Computed values

vdW-DF-cx gives CsH2PO4 [P21/m] an average volume per atom of 14.4 Å^3/atom. When it is measured, the volume is 14.67 Å³/atom (diffraction).